Formula; Symmetry; Case; Method; Result; experimental value
TaSBr; R3m, no. 160; -; optB86b-vdW; net spin moment 0.00 Bohr magnetons per atom; -
FeNiSi; P6_3/mmc, no. 194; compare: mixture; DFT (PBEsol); "volume V from the PBE functional revised for solids (PBEsol) 10.73 A^3/atom; energy of formation ΔEf (GGA-PBEsol) -0.455 eV atom⁻¹; PBEsol max. site moment 1.68 μB"; -
ordered Mg0.8Cd0.2S; C2/m, no. 12; -; HSEsol; enthalpy of formation -1.43 eV atom⁻¹; -
CuAl2-type chromium diantimonide; -; -; DFT (PBE); V/N 20.5 A^3/atom; CrSb2 (Pnnm): volume = 22.59 Å³/atom (diffraction)
NiO (nickel oxide); Fm-3m, no. 225; -; r2SCAN+U; min(E_non-FM) − EFM -109.6 meV per magnetic atom; -
K2LiAlSb2; Ibam, no. 72; -; DFT (PBE); "crystal density 3.22 g/cm³; decomposition energy (negative if stable) -68 meV per atom; crystal binding energy relative to isolated atoms 2.56 eV atom⁻¹"; -
TiF3; Cmmm; -; r2SCAN+U; enthalpy of formation -3.66 eV atom⁻¹; TiF3 (R-3c): formation enthalpy = -1412.1 kJ/mol (298 K)
CaMn2Cl6; C2/m, no. 12; -; r2SCAN+rVV10; V/N 24.1 A^3/atom; -
Ti3MnN; Pm-3m, no. 221; -; r2SCAN meta-GGA; "maximum on-site magnetic moment 3.74 μB; magnetic polarization J 0.42 T; magnitude of the spin polarization at the Fermi level 37 %; min(E_non-FM) − EFM 80 meV per magnetic atom"; -
YOBr; R-3m; -; QSGW with the vertex; "bandgap Eg (QSGW + vertex) 6.57 eV; Eg^dir (QSGW + vertex) 6.88 eV"; -
RaCl2 (radium chloride); P-3m1, no. 164; -; DFT (PBE); enthalpy of formation -2.45 eV atom⁻¹; -
NiMnS2; P-3m1, no. 164; transition: Curie; r2SCAN linear response, Monte Carlo; linear-response Curie temperature TC 594 K; -
Eu2SiN3H; Immm, no. 71; -; r2SCAN meta-GGA; "crystal density 7.74 g/cm³; crystal binding energy relative to isolated atoms 4.63 eV atom⁻¹; total density of states (TDOS) at EF 0.62 per eV per atom"; -
SrFe2O4; P2_1/c, no. 14; -; r2SCAN+U; "shear modulus G 32 GPa; tensile modulus 86 GPa"; -
Rb2HgGePo4; I-42m; -; r2SCAN+rVV10; "shear modulus G 7.8 GPa; tensile modulus 20.6 GPa"; -
LuPd2Ge; Pnma, no. 62; -; r2SCAN meta-GGA; net spin moment 0.00 Bohr magnetons per atom; -